DFT results

[PBEsol] orthorhombic Mo2SiGe3 [Amm2, no. 38]: theoretical bandgap = 0.00 eV
[PBEsol] tetragonal Sc3RuAg2 [P4/mmm, no. 123], fixed Sc3RuPt2 cell: theoretical bandgap = 0.00 eV
[HSE06] MgZrRu4 [F-43m], +1% biaxial strain in the (001) plane: density of electronic states g(E) within roughly 0.2 eV on either side of the Fermi level = 0.626 states/eV per atom, strain energy Es = 1.104 meV/atom, average in-plane normal stress (+ tensile, − compressive) = 1.274 GPa
[HSE06+D3] rhombohedral carbon dioxide [R-3m, no. 166]: theoretical lowest direct bandgap = 9.073 eV
[r2SCAN] monoclinic LiLa2RuO6 [C2/m, no. 12] (remark: not the ground state; doubtful): electron band mass = 1.22 m₀
[HSE06+BSE] monoclinic hafnium titanate [P2_1/m, no. 11]: binding energy of the lowest Q = 0 exciton = 1.188 eV, spectral position of the lowest-energy bright exciton = 4.123 eV, n_BSE(589 nm) = 1.978 [experiment: HfTiO4 (orthorhombic, Pbcn): refractive index = 2.08 (film, at 550 nm, as deposited, XPS Hf:Ti 0.48:0.52)]
[r2SCAN] antifluorite rubidium(I) oxide [Fm-3m, no. 225]: lowest optical phonon frequency at Γ (imaginary shown as negative) = 108.0 cm^-1, Tr(κL)/3 at 300 K = 2.779 W/mK, average lattice thermal conductivity of the isotopically pure crystal at 300 K = 2.784 W/mK
[HSE06] cubic Ti3Sn [Pm-3m, no. 221]: theoretical bandgap = 0.00 eV
[r2SCAN] rhombohedral Li2Hg2PSb [R3m, no. 160], -1.5% strain along [1-100], no Poisson relaxation: average distance from each atom to its closest neighbor = 2.664 Å, minimum distance from Hg to its nearest neighbors = 2.608 Å, d_max from Hg to its first coordination shell = 3.145 Å
[PBEsol] orthorhombic HfNbSi [Ima2, no. 46]: bulk modulus K = 174 GPa
[PBEsol] rhombohedral Pb5ZnS3Se3 [R3, no. 146]: mean atomic volume = 31.2 A^3/atom
[BEEF-vdW] 1T-vanadium(IV) telluride [P-3m1, no. 164]: mean atomic volume = 27.3 A^3/atom [experiment: VTe2 (C2/m): volume = 24.47 Å³/atom (diffraction)]
[PBEsol] tetragonal Ti4IrAg [P4/mmm, no. 123] (remark: without LO-TO splitting): ω_max(Γ) = 343 cm^-1
[WC] hexagonal Nb4InAlC2 [P-6m2, no. 187] (remark: doubtful: it includes the strain energy of another functional's geometry): formation energy per atom = -0.55 eV atom⁻¹
[GFN1-xTB (tight binding)] 3R-tungsten(IV) sulfide, [11-20]–[1-100] shear strain: +1.2%: lowest optical phonon frequency at Γ (imaginary shown as negative) = 308.2 cm^-1
[HSE06] trigonal CaZn5As4 [P-3m1, no. 164] (remark: doubtful: it includes the strain energy of another functional's geometry): formation energy per atom = -0.45 eV atom⁻¹
[AM05] orthorhombic Pd2CuZn [Cmmm, no. 65]: density of electronic states g(E) within roughly 0.4 eV on either side of the Fermi level = 0.231 states/eV per atom
[r2SCAN] orthorhombic Ca4MgTe3S2 [Imm2, no. 44]: harmonic average of the effective mass of holes over crystal directions = 0.572 m₀, maximum zone-centre vibrational frequency of the computational cell = 290.9 cm^-1
[r2SCAN] tetragonal Mg2CdZnSe4 [I-42m, no. 121]: a = 5.941 Å, c = 11.76 Å, mass density = 4.340 g/cc, average distance from each atom to its closest neighbor = 2.515 Å, average distance between Se and its 4 nearest neighbours = 2.565 Å
[LDA] orthorhombic WTa3 [Cmmm, no. 65]: density of electronic states g(E) within roughly 0.2 eV on either side of the Fermi level = 1.000 states/eV per atom, average vF = 5.281 10⁵ m/s
[PBEsol] rhombohedral B4AsSb3 [R3m, no. 160]: lowest optical phonon frequency at Γ (imaginary shown as negative) = 75.69 cm^-1
[PBEsol] orthorhombic Ga4P3Sb [Amm2, no. 38], fixed In4P3Sb cell: lowest optical phonon frequency at Γ (imaginary shown as negative) = 62.83 cm^-1
[PET-OMAD-S (machine-learned potential)] SiGe [Fmmm], at 2 GPa: lowest optical phonon frequency at Γ (imaginary shown as negative) = 103.5 cm^-1
[r2SCAN] BaIn2SnO6 [R3]: lowest optical phonon frequency at Γ (imaginary shown as negative) = 95.95 cm^-1, mean high-frequency relative permittivity = 4.314, long-wavelength index of refraction (isotropic average) = 2.077
[PET-OMAD-S+D3(BJ) (machine-learned potential)] rhombohedral Cd2Mg3S2Te3 [R3m, no. 160]: bulk modulus K = 47 GPa
[DD-r2SCANH] monoclinic WAlO4 [C2/m, no. 12], (010) in-plane biaxial strain of +0.5%: theoretical lowest direct bandgap = 2.889 eV
[mTASK] YLiSe2 [P-3m1]: harmonic average of the effective mass of holes over crystal directions = 0.511 m₀
[evGW0@r2SCAN] orthorhombic barium metastannate [Cmcm, no. 63]: theoretical bandgap = 4.01 eV [experiment: BaSnO3 (cubic perovskite, Pm-3m): band gap = 2.99 eV (single crystal, 297 K, indirect, optical transmission)]
[r2SCAN] TaV2W3C3 [P3m1]: mean atomic volume = 12.1 A^3/atom
[AM05] tetragonal VMo2W3 [P4/mmm, no. 123]: density of electronic states g(E) within roughly 0.2 eV on either side of the Fermi level = 0.479 states/eV per atom
[HSE06] RbCd4P2As [R-3m], +1.5% biaxial strain in the (0001) plane, other dimensions held: theoretical lowest direct bandgap = 0.464 eV
[r2SCAN+D3(BJ)-ATM+SOC] In5AlP4Sb2 [P3m1], +0.75% uniaxial strain along [1-100]: mean atomic volume = 27.5 A^3/atom